Computed values

r2SCAN meta-GGA run on Ca3MgCo2Ni6 [#6] finished: energy above the convex hull of competing phases = 42 meV per atom, DOS at EF = 0.57 per eV per atom
r2SCAN+U run on V7O12 [P-1] finished: net spin moment = 0.58 μB per atom
r2SCAN0 run on CsKCl2 [Fm-3m] finished: computed energy gap = 7.50 eV
r2SCAN meta-GGA run on ScOs3B4 [#176] finished: shear modulus = 141 GPa, tensile modulus = 366 GPa
derived from a Pourbaix diagram (r2SCAN+U, with tabulated energies of ions and oxides) run on wolframite-type manganese(II) molybdate [#13] finished: largest thermodynamic driving force for aqueous decomposition at pH 0 over the 1.23 to 1.8 V potential window, normalized per Mn atom = 2.33 eV
r2SCAN meta-GGA run on Hf4Sb2H [I4/mmm] finished: shear modulus = 27 GPa, tensile modulus = 76 GPa
DFT (PBE) run on barium fluorozirconate (BaZrF6) [#194] finished: E_form = -3.84 eV atom⁻¹
r2SCAN+rVV10 run on LaSF [P4/nmm] finished: bulk modulus B0 = 102 GPa
r2SCAN meta-GGA run on Li2AgBiO4 [#15] finished: ρ_calc = 6.46 g cm⁻³, cohesive energy (E_coh) = 3.64 eV atom⁻¹, DOS at EF = 0.04 per eV per atom
DFT (PBE) run on BeBON [R3m] finished: ρ_calc = 3.21 g cm⁻³, energy above the convex hull of competing phases = 158 meV per atom, cohesive energy (E_coh) = 6.43 eV atom⁻¹
r2SCAN+rVV10 run on TlAlAs2O6 [#149] finished: shear modulus = 33 GPa, tensile modulus = 80 GPa
HSE06 hybrid DFT run on CsSrThF7 [#44] finished: net spin moment = 0.00 μB per atom
r2SCAN+D4 run on PtTeSe [#156] finished: net spin moment = 0.00 μB per atom
DFT (PBE) run on Rb2ScBr3Cl2 [#4], ISPIN = 1 finished: computed lowest direct bandgap = 3.77 eV
r2SCAN meta-GGA run on Lu2SeF4 [#127] finished: ρ_calc = 6.82 g cm⁻³, energy above the convex hull of competing phases = 44 meV per atom, cohesive energy (E_coh) = 5.90 eV atom⁻¹
DFT (PBE) run on VMnFe4Si2 [#141] finished: average volume per atom = 11.0 Å³ per atom
DFT (PBE) run on YCoH3 [Cmcm] finished: net spin moment = 0.00 μB per atom
DFT (PBE) run on Ca5As2Te [#140] finished: ρ_calc = 3.44 g cm⁻³, energy above the convex hull of competing phases = 34 meV per atom, cohesive energy (E_coh) = 3.36 eV atom⁻¹, DOS at EF = 0.21 per eV per atom
r2SCAN meta-GGA run on BaCo2OS2 [Pmmn] finished: E_form = -1.39 eV atom⁻¹
r2SCAN meta-GGA run on Lu3SnN [#221] finished: shear modulus = 63 GPa, tensile modulus = 157 GPa
DD-r2SCANH with spin-orbit coupling run on ilmenite TiSnO3 finished: computed energy gap = 2.27 eV [measured: band gap 1.82 eV (powder, diffuse reflectance)]
r2SCAN meta-GGA run on magnesium diiodide (MgI2) [#122], ISPIN = 1 finished: E_form = -1.18 eV atom⁻¹ [measured: MgI2 (P-3m1): formation enthalpy -86 kcal/mol (298 K)]
DFT (PBE) run on KHf2S4 [P2/m], no spin finished: E_form = -1.59 eV atom⁻¹
r2SCANh run on CaMgSn [#216] finished: average volume per atom = 30.2 Å³ per atom [measured: CaMgSn (Pnma): volume 26.68 Å³/atom (diffraction)]
r2SCAN+rVV10 run on BaAg2GaS4 [#121] finished: E_form = -0.98 eV atom⁻¹
r2SCAN meta-GGA run on Cs3InCl6 [#216] finished: net spin moment = 0.00 μB per atom
r2SCAN meta-GGA run on Li5La2Ni2N4 [I4/mmm] finished: average volume per atom = 15.0 Å³ per atom
r2SCAN meta-GGA run on LaLuAl2O6 [Pmc21] finished: E_form = -3.57 eV atom⁻¹
r2SCAN meta-GGA run on TiMo3N3 [#221] finished: ρ_calc = 8.32 g cm⁻³, cohesive energy (E_coh) = 5.93 eV atom⁻¹, DOS at EF = 0.63 per eV per atom
r2SCAN meta-GGA run on CoNiGa2 [#225] finished: E_form = -0.28 eV atom⁻¹
r2SCAN meta-GGA run on LuCdAl [#186] finished: ρ_calc = 8.02 g cm⁻³, energy above the convex hull of competing phases = 42 meV per atom, cohesive energy (E_coh) = 3.37 eV atom⁻¹, DOS at EF = 0.21 per eV per atom
r2SCAN+U+rVV10 run on CoICl [I212121] finished: site magnetic moment (max.) = 2.54 μ_B, net magnetization = 0.00 T, energy gain of the FM state over the most stable alternative spin configuration = -25 meV per magnetic atom